Computed values

LiCuBr2 (lithium copper bromide) (No. 141); DFT-HSE06; theoretical min. direct gap: 4.25 eV
TlSnCl5 (thallium tin chloride) (No. 12); r2SCAN+rVV10; theoretical min. direct gap: 2.90 eV
SnBr2F2 (P4/mmm); DFT-HSE06; theoretical min. direct gap: 2.52 eV
CrO3 (chromium oxide) (No. 40); DFT-r2SCAN; theoretical min. direct gap: 2.45 eV [experimental value: optical gap = 2.0 eV (crystalline)]
A-type Sc2O3; DFT-HSE06; theoretical min. direct gap: 5.64 eV [experimental value: Sc2O3 (cubic, Ia-3): band gap = 6.0 eV]
Li5SiN3 (C2221); DFT-HSE06; theoretical min. direct gap: 4.74 eV
TaTeF2 (No. 71); HSE06+D3; theoretical min. direct gap: 1.57 eV; crystal density: 7.32 g/cm³; formation energy ΔEcp relative to the most competing phases: 177 meV/atom
TlNbOBr4 (No. 5); DFT-HSE06; theoretical min. direct gap: 2.10 eV
M-type LuTaO4; DFT-r2SCAN; theoretical min. direct gap: 4.76 eV
Li2SiO3 (No. 36); DFT-HSE06; theoretical min. direct gap: 7.50 eV
Na2ZrS3 (sodium zirconium sulfide) (No. 12); DFT-HSE06; theoretical min. direct gap: 2.85 eV
WSeS (No. 164); DFT-HSE06; theoretical min. direct gap: 2.10 eV [experimental value: WSeS (alloy, P63/mmc): optical gap = 1.77 eV (1 layer, micro-photoluminescence peak)]
Tl2O (thallium oxide) (No. 166); DFT-HSE06; theoretical min. direct gap: 0.92 eV
α-Zn3(BO3)(PO4); DFT-HSE06; theoretical min. direct gap: 5.41 eV
zabuyelite (Li2CO3) (C2/c); DFT-HSE06; theoretical min. direct gap: 7.25 eV [experimental value: optical gap = 7.5 eV (roughly, between 7.1 and 7.6 eV by the onset's assumed shape, at 295 K, by reflection electron energy loss spectroscopy)]
GaAl3O6 (gallium aluminum oxide) (No. 33); DFT-HSE06; theoretical min. direct gap: 5.88 eV [experimental value: GaAl3O6 (alloy, R-3c): band gap = 7.88 eV (film, XPS energy-loss onset)]
Cs6LaSc(AsO4)4 (C2/m); DFT-HSE06; theoretical min. direct gap: 5.70 eV
HgI2 (mercury iodide) (No. 12), no spin; rev-vdW-DF2; theoretical min. direct gap: 1.82 eV [experimental value: HgI2 (tetragonal, P42/nmc): band gap = 2.13 eV (298 K)]
Mo2SeS3 (No. 156); DFT-HSE06; theoretical min. direct gap: 1.61 eV
AcTh3N5 (actinium thorium nitride) (No. 156); DFT-HSE06; theoretical min. direct gap: 2.04 eV
Tl2WSe4 (thallium tungsten selenide) (No. 21); DFT-HSE06; theoretical min. direct gap: 1.74 eV
Li2Er8H8S9 (No. 194); DFT-HSE06 (remark: 4f levels left out); theoretical min. direct gap: 2.42 eV
ScWN3 (scandium tungsten nitride) (No. 148); DFT-HSE06; theoretical min. direct gap: 2.91 eV
KNO2 (Imm2); DFT-HSE06; theoretical min. direct gap: 4.58 eV
Ca3Mg2Sb2Te2 (No. 166); DFT-HSE06; theoretical min. direct gap: 2.64 eV
CaCN2 (No. 166); DFT-r2SCAN; theoretical min. direct gap: 4.84 eV
Sr3GdRhO6 (strontium gadolinium rhodium oxide) (No. 167); DFT-r2SCAN; theoretical min. direct gap: 2.56 eV
K3OCl (No. 62); DFT-HSE06; theoretical min. direct gap: 2.42 eV
La2CoGaO6 (lanthanum cobalt gallium oxide) (No. 148); r2SCAN+U; theoretical min. direct gap: 2.42 eV
BaAl2Se4 (barium aluminum selenide) (No. 66); DFT-r2SCAN; theoretical min. direct gap: 3.66 eV
alpha-NaOH; DFT-HSE06; theoretical min. direct gap: 4.81 eV
vacancy-ordered double perovskite Cs2PtI6; DFT-HSE06; theoretical min. direct gap: 1.18 eV [experimental value: band gap = 1.3 eV (powder, experimental gap)]